Simulation summary

1. Ru4Al3Sn (Pmmm): GGA-PBEsol density of states within about 0.2 eV of the Fermi level 0.732 states/eV per atom, shear modulus (Hill average) 109.0 GPa, Young's modulus (Hill average) 280.0 GPa, Poisson's ratio (Hill average) 0.284, longitudinal speed of sound in a polycrystal 6.347 km/s, transverse speed of sound in a polycrystal 3.486 km/s
2. TiCo2In (Fm-3m): PBEsol+SOC density of states within about 0.2 eV of the Fermi level 0.467 states/eV per atom, largest spin moment on one atom 0.655 μB, largest orbital moment on one atom, in size 0.025 μB
3. WC-type molybdenum phosphide, uniaxial strain ε = +2.4% along [1-100]: rVV10 volume 15.1 Å³ per atom [experiment: unstrained MoP (P-6m2): volume = 14.35 Å³/atom (diffraction)]
4. NaAgTe (Cmme): MACE-MPA-0 (machine-learned potential) (remark: doubtful: it relaxed to a cell whose proportions differ from the given one's by over 8%) shear modulus (Hill average) 5.11 GPa, Young's modulus (Hill average) 13.78 GPa, Poisson's ratio (Hill average) 0.348, longitudinal speed of sound in a polycrystal 2.283 km/s, transverse speed of sound in a polycrystal 1.101 km/s, elastic Debye temperature 113.8 K
5. ordered Rb0.5Na0.5LiSe (P4mm): PBEsol+SOC computed smallest direct gap 1.810 eV
6. TiPt2S2Se4 (P3m1): r²SCAN+D3(BJ) volume 21.0 Å³ per atom
7. CaGa2Se4 (calcium selenogallate) (P-42m): DFT-LDA computed smallest direct gap 1.057 eV
8. CaZrPbO5 (P-1), +2.4% strain along the [100] axis, no transverse cell relaxation: r2SCAN meta-GGA mean distance to the nearest neighbour 2.126 Å, shortest distance from Pb to its first shell of neighbours 2.090 Å, longest distance from Pb to its first shell of neighbours 2.468 Å